orthorhombic GaNi4Y (Cmmm) by DFT (PBEsol) → polycrystalline P-wave velocity 5.649 km/s, transverse elastic wave velocity in the polycrystal 3.020 km/s, Debye temperature from elastic constants 420.9 K
HfSiO4 (F-43m) by DFT (PBEsol) → average volume per atom 23 A^3/atom; vs experiment: HfSiO4 (I41/amd): volume 10.73 Å³/atom (diffraction)
monoclinic Cd2MgSe4Zn (Pm), at a pressure of 1 GPa by evGW@r2SCAN → theoretical band-gap energy 2.6 eV
tetragonal AlAs2Ga2P (I-4m2) by r2SCAN meta-GGA → maximum zone-centre phonon frequency ω_max of the modelled cell 395.2 cm-1
CrCoNi2 (P4/mmm), on the lattice of CrCoPt2 by MS-PBEl → magnetic moment 1.5 μ_B/atom
MnCoAs4 (P2/m) by HSE06 hybrid DFT → magnetic moment 0.2 μ_B/atom
BaYAgSTe2 (Cmcm) by DFT (PBEsol) (remark: doubtful) → static dielectric constant 18
MnAl (P4/mmm) by DFT (PBEsol) (remark: without LO-TO splitting) → maximum zone-center phonon frequency (no LO-TO splitting) 351 cm-1
AuAlS2 (P42/m) by evGW@r2SCAN → theoretical smallest direct gap 5.283 eV
orthorhombic IrTi (Cmmm), ε_biax = -0.75% in the (001) plane by vdW-DF-C09 → N(E) within ~0.2 eV of EF 0.767 states/eV per atom, Fermi velocity averaged over the Fermi surface 3.754 10⁵ m/s, E_strain 2.384 meV/atom, direction-averaged in-plane stress σip (positive for tension) -3.590 GPa
InAl2Se3 (C2/m) by r2SCAN+D3(BJ) → harmonic mean of the directional hole effective masses 0.941 m_0
C16 Zr2Ni (I4/mcm) by DFT-LDA → formation energy -0.4 eV/atom; vs experiment: formation enthalpy -93.61 kJ/mol (298 K, direct synthesis calorimetry)
orthorhombic Cd3SeTe2 (Pmm2) by rev-vdW-DF2 → theoretical smallest direct gap 0.237 eV
In3AlP3Sb (R3m), on the lattice of In3AlAs3Sb by r2SCAN meta-GGA (remark: without LO-TO splitting) → maximum zone-center phonon frequency (no LO-TO splitting) 327 cm-1
famatinite Cu3S4Sb by DFT (PBEsol) (remark: without LO-TO splitting) → maximum zone-center phonon frequency (no LO-TO splitting) 306 cm-1; vs experiment: Cu3S4Sb (I-42m): highest zone-centre phonon 344 cm⁻¹ (film, Raman)
HfTiAl2 (P4/mmm) by optB88-vdW (remark: without LO-TO splitting) → maximum zone-center phonon frequency (no LO-TO splitting) 299 cm-1
orthorhombic S (Cmcm) by HSE06+D3 → cell parameter a 9.842 Å, unit-cell parameter b 5.449 Å, c lattice constant 3.845 Å, mass density 2.065 g/cc, mean nearest-neighbor separation 1.861 Å; vs experiment: S (octahedral (orthorhombic), Fddd): density 2.07 g/cm³ (273 K)
SnSi6C (P3m1) by GFN1-xTB (tight binding) → N(E) within ~0.2 eV of EF 0.392 states/eV per atom
Bi4Se4Br3Cl (Cm) by r2SCAN+D3(BJ) → lowest q = 0 optical phonon frequency ν_opt (minus sign if imaginary) 18.28 cm-1
Lu2WO6 (I-42m) by HSE06 hybrid DFT → mass density 8.503 g/cc, mean nearest-neighbor separation 1.977 Å, cell parameter a 4.026 Å, c lattice constant 15.18 Å, mean W-site bond distance (CN = 4) 1.769 Å
hexagonal C2PTa4Zn (P-6m2) by DFT (PBEsol) → incompressibility 210 GPa
rhombohedral BiO6SbSnSr (R3) by DFT-LDA (remark: doubtful: it includes the strain energy of another functional's geometry) → formation energy -2.0 eV/atom
monoclinic Se2Zr (C2/m) by HSE06 hybrid DFT → theoretical smallest direct gap 1.335 eV; vs experiment: Se2Zr (P-3m1): smallest direct gap 1.61 eV
tetragonal IrZr2 (I4/mcm), strained +3% in shear between [100] and [001] by OFR2 → N(E) within ~0.2 eV of EF 1.129 states/eV per atom, E_strain 2.059 meV/atom, shear component of the stress tensor 1.093 GPa